With GGA-PBEsol, we obtain for Ca2IrCuN2 [Pmmm] a calculated band-gap energy of 0.00 eV.
Calculations on Li5Cu [P4/mmm] with optB88-vdW (remark: doubtful: it relaxed to a cell whose proportions differ from the given one's by over 8%) yield a volume per atom of 17.5 A^3/atom.
With GGA-PBEsol, we obtain for CaGaP [P4/nmm] a frequency of the lowest Γ-point optical mode (negative values denote imaginary frequencies) of 23.09 cm^-1.
Calculations on Ir2Ag3 [R-3m] with HSE12s yield an elastic stiffness coefficient c33 of 265.1 GPa, an elastic stiffness coefficient c44 of 36.88 GPa, a Hill-averaged Poisson ratio of 0.342, a polycrystalline longitudinal sound velocity of 4.237 km/s, a transverse elastic wave velocity in the polycrystal of 2.077 km/s and a Debye temperature from elastic constants of 277.5 K.
Calculations on Ga4N2PSb [Cm] with r²SCAN yield a Ga-site bond distance averaged over the first neighbor shell of 2.091 Å.
Calculations on ScZrAl4 [F-43m] with HSE yield a formation energy of -0.57 eV atom⁻¹.
Calculations on BaSnS3 [C2/m] with GGA-PBEsol yield an effective mass of electrons of 0.76 m0.
Calculations on Sc2CF2 [R-3m] with vdW-DF2 yield a VRH shear modulus G of 35.22 GPa, a polycrystalline Young's modulus (Hill) of 88.55 GPa, an elastic stiffness coefficient c11 of 224.3 GPa, an elastic stiffness coefficient c12 of 55.34 GPa and an elastic stiffness coefficient c13 of 16.18 GPa.
With PET-OMat-S (machine-learned potential), we obtain for Zr2TiPt3GeSi2 [Imm2] a transverse elastic wave velocity in the polycrystal of 2.693 km/s and a Debye temperature from elastic constants of 337.7 K.
With mBEEF, we obtain for cubic AlN [F-43m] (+1.5% biaxial strain in the (001) plane) a strain-induced change in total energy of 4.152 meV atom⁻¹ and a ⟨σ_∥⟩ (tension positive) of 4.385 GPa.
With HSE, we obtain for BaSbAsO6 [P312] a volume per atom of 14.6 A^3/atom.
Calculations on Bi2SiO5 [Cmc21] (-3% uniaxial strain along [100], other dimensions held) with r²SCAN yield an average nearest-neighbour interatomic distance of 1.892 Å, a minimum first-shell coordination distance d_min of Si of 1.601 Å and a first-shell Si bond distance (max.) of 1.663 Å.
With GGA-PBEsol, we obtain for MgAl2Se4 [I-42m] (remark: doubtful) a directional harmonic mean hole mass ⟨1/m_h*⟩⁻¹ of 0.877 m0.
Calculations on BaZnBiH [P3m1] with AFQMC yield an E_coh per atom of 2.724 eV atom⁻¹.
With HSE, we obtain for InAl2PAs2 [Cm] (remark: doubtful: it includes the strain energy of another functional's geometry) a formation energy of -0.56 eV atom⁻¹.
With r²SCAN, we obtain for In3PSb2 [P3m1] an a of 4.484 Å, a length of lattice vector c of 11.01 Å, a mass per unit volume of 5.362 g/cm^3 and an average nearest-neighbour interatomic distance of 2.696 Å.
With HSE, we obtain for Hf2Nb2N3 [Imm2] (on the lattice of Hf2W2N3) a calculated band-gap energy of 0.00 eV.
With PET-OMat-S (machine-learned potential), we obtain for In4Ga3P3As4 [R3m] a volume per atom of 25.8 A^3/atom.
Calculations on CoAsTe [Pmn2_1] (on the lattice of IrAsTe) with r²SCAN yield an average nearest-neighbour interatomic distance of 2.521 Å and an average distance from the Co site to its 6 nearest neighbors of 2.562 Å.
With GGA-PBEsol, we obtain for Sr2CuZn [R3m] (+1.2% uniaxial strain along [11-20]) a volume per atom of 31.5 A^3/atom.
Calculations on Ba2MgB2S6 [C2/m] with r²SCAN yield a mean interatomic distance between barium and its 9 nearest neighbouring atoms of 3.312 Å.
With GFN1-xTB (tight binding), we obtain for ScAl4P5 [I-4] an elastic stiffness coefficient c44 of 39.43 GPa, a Hill-averaged Poisson ratio of 0.323, a polycrystalline longitudinal sound velocity of 6.772 km/s, a transverse elastic wave velocity in the polycrystal of 3.465 km/s and a Debye temperature from elastic constants of 416.2 K.
In the lab, SrAu (P21/m) shows a volume of 29.10 Å³/atom (diffraction). Calculations on SrAu [R-3m] with PBEsol+D3(BJ) (remark: doubtful: it relaxed to a cell whose proportions differ from the given one's by over 8%) yield a volume per atom of 31.9 A^3/atom.
With rev-vdW-DF2, we obtain for SiAsS [P-1] (remark: without LO-TO splitting) a highest-frequency Γ mode without LO–TO splitting of 519 cm^-1.